Formula; Space group; System; Theory; Remark; Result; measured
CrMo16W15; F-43m, cubic; -; r2SCAN; -; energy of formation 0.0 eV per atom; -
CrB-type VB; -; -; r2SCAN; -; "elongation of the equilibrium shape 1.05; flatness of the equilibrium shape 1.03; share of the equilibrium shape on its main form of face 53 %; mean surface energy of the equilibrium shape 3.767 J/m²; formation energy of a 5 nm particle -0.647 eV per atom; sphericity of the equilibrium shape 0.93"; -
CuRhZr; Cmcm, orthorhombic; -; r2SCAN; -; "density 8.86 g/cm³; energy above competing phases 9 meV/atom; cohesive energy 5.58 eV/atom; states at Fermi level 0.64 per eV per atom"; -
Y2Ba2O5; C2/m, monoclinic; C interstitial; r2SCAN; with one O atom pushed out of its site; "binding energy of one added C atom -4.24 eV; volume that one added C atom takes up 12.6 Å³"; -
MoLuO4; C2/c, monoclinic; -; r2SCAN; -; net moment 0.0 μB per atom; -
Ru2NiU; P4/mmm, tetragonal; -; r2SCAN; -; energy of formation -0.3 eV per atom; -
Pr4Te3I; I4/mmm, tetragonal; -; r2SCAN; -; bulk modulus 57 GPa; -
In5PdDy; P4/mmm, tetragonal; -; r2SCAN; -; energy of formation -0.5 eV per atom; -
B20 NiSi; P213; dilute Pb solute; r2SCAN; -; "heat of solution of Pb 2.97 eV; heat of solution of Pb at saturation 2.97 eV; change of volume by one atom of Pb 14.8 Å³"; -
Be4CdTe5; I-4, tetragonal; -; G0W0 from r²SCAN (with r²SCAN's spin-orbit coupling added); -; "computed least direct gap by G0W0 with spin-orbit coupling 3.69 eV; computed excess of the least direct gap over the band gap by G0W0 with spin-orbit coupling 0.64 eV"; -
CdMg5S6; P31m, trigonal; -; a fit to the RPA's screening (on r²SCAN's bands); -; inverse range of the screening 1.20 Å⁻¹; -
half-Heusler BiNiY(110); -; without spin polarization; r²SCAN+rVV10; -; surface energy 1.4 J/m²; -
Heusler MnRu2Si; Fm-3m, cubic; -; r2SCAN; -; energy of formation -0.6 eV per atom; -
Au2Sr5O8; I4/mmm, tetragonal; -; r²SCANh; -; energy of formation -2.2 eV per atom; -
natisite-type VLi2SiO5; -; -; r²SCAN+U; -; "largest atomic moment 0.71 μB; magnetisation 0.00 T; lead of parallel spins over the best other order -1 meV per magnetic atom"; ordered moment = 0.63 μB (for V, at 1.44 K, by neutron diffraction, on a powder)
Al2Tc3Si4; C2, monoclinic; -; r2SCAN; -; volume 13 Å³ per atom; -
SrNb2O6; P21/c; (001) surface; r2SCAN; -; adsorption energy of whole H2 in r2SCAN -0.11 eV; -
perovskite VDyO3; -; -; r²SCAN+U; -; "density 7.72 g/cm³; energy above competing phases -59 meV/atom"; -
Ba8LaCr7F40; P1; -; r²SCAN+U; -; energy of formation -3.7 eV per atom; -
Sr4Mo3O10; I4/mmm; -; r2SCAN; -; energy of formation -2.7 eV per atom; -
Cs3Sr2H7; I4/mmm; -; r2SCAN; -; energy of formation -0.4 eV per atom; -
WTeO6; P21/c, monoclinic; -; derived from HSE06, and from the study of self-trapping (r²SCAN+rVV10, with the carrier's self-interaction removed), with any spin-orbit correction; -; computed band gap, with any spin-orbit shift, less the depth of the self-trapped hole's level 1.71 eV; -
Ba3Ge2S7; P21/c, monoclinic; -; r²SCAN+rVV10; -; "shear modulus 18 GPa; Young's modulus 46 GPa"; -
Zn8Co4Sc; I4/mmm, tetragonal; -; r2SCAN; -; "shear modulus 40 GPa; Young's modulus 108 GPa"; -